DFT results

crystal, space group, case, method, remark, result, experiment
BrO₃Rb, R3m, +0.5% equibiaxial strain in (0001), BLYP, doubtful: it relaxed to a cell whose proportions differ from the given one's by over 8%, "energy relative to the unstrained cell 0.100 meV/atom; mean in-plane stress, positive in tension 0.163 GPa", -
KLaS2, R-3m, +4.5% biaxial strain in the (0001) plane, PBEsol, -, "energy relative to the unstrained cell 30.16 meV/atom; mean in-plane stress, positive in tension 3.703 GPa", -
matlockite-type ClFSr, -, -, PET-OMAD-S (machine-learned potential), -, shear modulus (Hill average) 25.95 GPa; Young's modulus (Hill average) 66.91 GPa; elastic constant C11 91.61 GPa; elastic constant C12 26.16 GPa; elastic constant C13 41.64 GPa; elastic constant C33 73.50 GPa, "C11 = 93.8 GPa (ultrasonic and Brillouin scattering), C12 = 29.6 GPa (ultrasonic and Brillouin scattering), C33 = 76.8 GPa (ultrasonic and Brillouin scattering)"
Cd2SSe, P-4m2, -0.8% biaxial strain in the (001) plane, PBEsol, -, bulk modulus 58 GPa, -